First-principles data

HSE06+D3 predicts that BaAgCuTe2 [P4/nmm] has a calculated band gap of 0.93 eV.
DFT-HSE06 gives Zn3BN3 [P63/mmc] a calculated band gap of 1.52 eV.
DFT-HSE06 gives Al4InN5 [I-4] a calculated band gap of 4.11 eV. In experiments on Al0.8In0.2N (alloy, P63mc), the band gap is 4.24 eV (film, along c, 300 K, spectroscopic ellipsometry).
r2SCANh gives Ir15SmLa16O48 [P-1] (remark: 4f levels left out) a calculated band gap of 1.96 eV.